DFT results

With r²SCAN, we obtain for Zr2NiAs4 (P-4m2) a volumetric mass density of 7.150 g/cm^3, a mean NN distance of 2.558 angstrom, an a of 3.805 angstrom, a lattice constant c of 8.676 angstrom and an average distance from the Ni site to its 4 nearest neighbors of 2.277 angstrom.
With PET-OMat-S (machine-learned potential), we obtain for TaW$_{2}$N$_{3}$ (R32, No. 155) a formation energy per atom of -0.56 eV atom⁻¹.
Calculations on NbMo$_{3}$CN$_{3}$ (P3m1, No. 156) with PBEsol yield an electronic density of states near the Fermi level (within about 0.2 eV) of 0.320 states/eV per atom, a G$_{Hill}$ of 252.1 GPa, a Hill Young's modulus E$_{H}$ of 615.4 GPa, a second-order elastic constant C$_{11}$ of 637.5 GPa, a second-order elastic constant C$_{12}$ of 197.7 GPa and a second-order elastic constant C$_{13}$ of 207.2 GPa.
With vdW-DF-cx, we obtain for Au$_{5}$Ag (P$\bar{6}$m2, No. 187) an atomic volume of 17.1 A^3/atom.
With MACE-MPA-0 (machine-learned potential), we obtain for ordered WNbGe$_{0.5}$Si$_{3.5}$ (P4mm, No. 99) a wavenumber of the lowest-lying optical phonon at the Brillouin zone centre (negative if imaginary) of 71.80 cm⁻¹.
With r²SCAN, we obtain for Ag2ZnGeSe4 (I-42m) a wavenumber of the lowest-lying optical phonon at the Brillouin zone centre (negative if imaginary) of 35.51 cm⁻¹.
With r²SCAN, we obtain for ordered Ba$_{0.5}$Sr$_{0.5}$AgP (P$\bar{3}$m1, No. 164) (remark: doubtful) a conduction-band effective mass of 1.01 m₀.
With r²SCAN, we obtain for Zr$_{2}$InN (R$\bar{3}$m, No. 166) an atomic volume of 17.5 A^3/atom.
With PET-OMAD-S (machine-learned potential), we obtain for Pt3In4 (Cmmm) (remark: without LO-TO splitting) a highest Γ-point phonon frequency of 185 cm⁻¹.
Calculations on LiLuC$_{2}$O$_{6}$ (R$\bar{3}$, No. 148) (+0.8% uniaxial strain along [0001]) with r²SCAN yield a strain energy of 0.176 meV atom⁻¹ and a tension-positive uniaxial stress of 0.678 GPa.
With PET-OMat-S (machine-learned potential), we obtain for MgNiPd$_{2}$ (P4/mmm, No. 123) a wavenumber of the lowest-lying optical phonon at the Brillouin zone centre (negative if imaginary) of 73.33 cm⁻¹.
Calculations on ordered Sr$_{3}$Si$_{0.5}$Ge$_{0.5}$O (Imm2, No. 44) (at 2 GPa) with HISS yield a theoretical band gap of 0.66 eV.
Calculations on KAlS2 (R-3m) with r²SCAN yield an atomic volume of 20.4 A^3/atom.
Calculations on inverse Heusler Fe2CoSi (F-43m) (+1.5% biaxial strain in the (001) plane, other dimensions held) with SCAN yield a total magnetic moment per atom of 1.26 Bohr magnetons per atom. When unstrained Fe2CoSi (F-43m) is measured, the saturation moment per atom is 1.22 μB (polycrystal, 5 K, SQUID magnetometry at 5 T).
With PBEsol, we obtain for Sr3Al2SnGe (Imm2) an atomic volume of 29.2 A^3/atom.
Calculations on ordered Al$_{2}$S$_{2}$Te$_{0.5}$Se$_{0.5}$ (Imm2, No. 44) with r²SCAN yield an a of 6.891 angstrom, a cell length b of 7.090 angstrom, a lattice constant c of 10.30 angstrom, a volumetric mass density of 2.921 g/cm^3 and a mean NN distance of 2.312 angstrom.
With PBEsol, we obtain for Al$_{3}$PAs$_{2}$ (Imm2, No. 44) a longitudinal sound speed in the polycrystalline material of 6.347 km s⁻¹, a polycrystalline shear wave velocity of 3.553 km s⁻¹ and a θ$_{D}$ from elastic constants of 419.8 K.
Calculations on RbNaMgCl$_{4}$ (I4mm, No. 107) with r²SCAN yield a volumetric mass density of 2.429 g/cm^3, a mean NN distance of 2.633 angstrom, an a of 4.941 angstrom, a lattice constant c of 15.38 angstrom and an average distance from the Na site to its 9 nearest neighbors of 3.324 angstrom.
With PET-OMAD-S (machine-learned potential), we obtain for Sb$_{4}$AlNAs$_{4}$ (I$\bar{4}$, No. 82) (+1% uniaxial strain along [110], other dimensions held) a wavenumber of the lowest-lying optical phonon at the Brillouin zone centre (negative if imaginary) of 45.91 cm⁻¹.
Calculations on Cd2AlBiO6 (R3) with r²SCAN yield an atomic volume of 11.7 A^3/atom.
With PET-MAD-S 1.6 (machine-learned potential), we obtain for Rb2K3NaF6 (C2) a formation energy per atom of -2.86 eV atom⁻¹.
Calculations on BaMg$_{2}$Sb$_{2}$ (P$\bar{3}$m1, No. 164) with TPSSh yield a theoretical band gap of 1.38 eV.
With r²SCAN, we obtain for ScNi$_{4}$Cu (F$\bar{4}$3m, No. 216) (at 4 GPa) (remark: without LO-TO splitting) a highest Γ-point phonon frequency of 413 cm⁻¹.
Calculations on Ba$_{2}$SrSnO (P4/mmm, No. 123) with SevenNet-0 (machine-learned potential) (remark: doubtful: the cell and its end members may not have kept one structure) yield an alloy formation enthalpy from the Pm$\bar{3}$m parent compounds Ba$_{3}$SnO and Sr$_{3}$SnO of 11.39 meV atom⁻¹.